| compound | space group | case | method | remark | result | measured |
|---|---|---|---|---|---|---|
| CuAgTa2O6 | R32 | - | PBEsol | - | directional harmonic mean hole mass ⟨1/m_h*⟩⁻¹ 3.010 m_0 | - |
| MnRh | Pm-3m | - | PBEsol | - | bulk modulus 207 GPa | - |
| SnSSe | Cc | under uniaxial strain of -0.8% in the [010] direction | PBE | - | conduction-band effective mass 0.32 m_0 | - |
| FeCuBaAs2 | F222 | - | RPBE | doubtful: it includes the strain energy of another functional's geometry | formation enthalpy -0.56 eV atom⁻¹ | - |
| ScAlO3 | C2/c | at 8 GPa | TPSS | - | conduction-band effective mass 2.15 m_0 | - |
| AlB2-type yttrium diboride | - | - | r²SCAN | - | formation enthalpy -0.64 eV atom⁻¹ | - |
| ordered In0.5Al0.5N | P3m1 | under uniaxial strain of +1% in the [0001] direction | PBE | - | strain energy 0.974 meV atom⁻¹; uniaxial stress σ (positive in tension) 2.618 GPa | - |
| LiBSiSe4 | I-4 | - | r²SCAN | - | V/N 21.8 Å³ per atom | - |
| BiMg3PAs2 | P-6m2 | under 1 GPa | r²SCAN | without LO-TO splitting | highest-frequency Γ mode without LO–TO splitting 440 cm-1 | - |
| ordered Ba0.5Sr0.5Ti0.5Hf0.5O3 | I-4 | (110) plane strained biaxially by +2% | PET-MAD-S 1.6 (machine-learned potential) | - | strain energy 10.46 meV atom⁻¹; average in-plane stress (tensile positive) 5.800 GPa | - |
| NiCuIn3 | P3m1 | -1.5% uniaxial strain along [1-100] | PBEsol | - | V/N 17.9 Å³ per atom | - |
| WMoTe4 | P-6m2 | - | rVV10 | - | lowest optical phonon frequency at Γ (imaginary shown as negative) 21.95 cm-1 | - |
| Fe2Cs4O5 | C2/c | - | PBE+U | - | V/N 23.7 Å³ per atom | - |
| VNbO4 | Cmmm | +1% biaxial strain in the (100) plane | AM05 | - | net spin moment 0.32 μB/atom | - |
| NbS2 | - | sheet, +3% uniaxial strain in its plane, at right angles to a shortest lattice vector, other dimensions held | PBE | - | work function φ 6.12 eV | - |
| In3GaN2As2 | P3m1 | - | r²SCAN | doubtful: it includes the strain energy of another functional's geometry | formation enthalpy -0.10 eV atom⁻¹ | - |
| ordered MgS0.8Se0.2 | R3m | - | MACE-MPA-0 (machine-learned potential) | - | lowest optical phonon frequency at Γ (imaginary shown as negative) 42.09 cm-1 | - |
| Zr4SeTe7 | P3m1 | on the lattice of Mo4SeTe7 | LDA | - | electronic density of states near the Fermi level (within about 0.4 eV) 0.871 states/eV per atom | - |
| ordered In0.5Ga0.5P | P-4m2 | at the lattice parameters of InGaAs2 | PBEsol | without LO-TO splitting | highest-frequency Γ mode without LO–TO splitting 291 cm-1 | unstrained In0.5Ga0.5P (alloy, F-43m): highest zone-centre phonon = 372 cm⁻¹ (infrared transmission) |
| ordered Hf0.5Zr0.5GeO4 | P-4m2 | - | PBEsol | - | conduction-band effective mass 0.55 m_0 | - |
| Sr2ZrSnO6 | I4/m | on the lattice of Ba2ZrSnO6 | PBE | - | conduction-band effective mass 0.48 m_0 | - |
| orthorhombic CsSnBr3 | Pnma | - | LDA | doubtful | conduction-band effective mass 0.64 m_0 | - |
| ordered In0.5Ga0.5P0.5Sb0.5 | P3m1 | (0001) plane strained biaxially by +2% | r²SCAN+D3(BJ) | - | calculated band-gap energy 0.00 eV | - |
| HfWO5 | Pmc21 | - | PBEsol | doubtful | directional harmonic mean hole mass ⟨1/m_h*⟩⁻¹ 3.158 m_0 | - |
| moschelite (HgI) | I4/mmm | - | rev-vdW-DF2 | - | V/N 35.6 Å³ per atom | volume = 35.39 Å³/atom (diffraction) |
| SiO2 (silicon(IV) oxide) | Cmcm | - | PBEsol | - | cell parameter a 7.521 angstrom; lattice constant b 16.23 angstrom; c 5.243 angstrom; calculated density 1.870 g/cm^3; mean NN distance 1.608 angstrom; shortest Si–X distance (X any atom) 1.604 angstrom | SiO2 (amorphous, fused quartz glass): density = 2.2 g/cm³ (293 K) |
| MgSiN2 (magnesium silicon nitride) | R-3m | - | PBE0@PBE | - | calculated band-gap energy 6.26 eV | MgSiN2 (Pna21): band gap = 5.6 eV (X-ray emission and absorption) |
| Mg2AsI | R3m | - | vdW-DF | - | bulk modulus 23 GPa | - |
| GeBi2Te4 | R-3m | under 2 GPa | rVV10 | without LO-TO splitting | highest-frequency Γ mode without LO–TO splitting 146 cm-1 | GeBi2Te4 (R-3m) at ambient pressure: highest zone-centre phonon = 152 cm⁻¹ (single crystal, 300 K, Raman scattering) |
| h-boron nitride | P63/mmc | - | non-SCC DFTB+LJ (tight binding) | - | calculated direct gap E_g,dir 3.455 eV | BN (hexagonal (h-BN), P63/mmc): smallest direct gap = 6.4 eV (film, 300 K, photocurrent spectroscopy) |
| Ti2Ta2NbCo5 | P4/mmm | +3% biaxial strain in the (110) plane | PBEsol | - | V/N 13.4 Å³ per atom | - |
| ordered W0.5Mo0.5S1.5Se0.5 | P3m1 | under uniaxial strain of +3% in the [1-100] direction | PET-OMat-S+D3(BJ) (machine-learned potential) | - | V/N 18.4 Å³ per atom | - |